Crystal  Symmetry  Functional  Volume per atom [Å^3/atom]  experimental value
Sr  Fm-3m  r²SCAN+rVV10  56.2  volume = 56.32 Å³/atom (diffraction)
IrWSb4C6O6F26  P1  r²SCAN+rVV10  14.6  -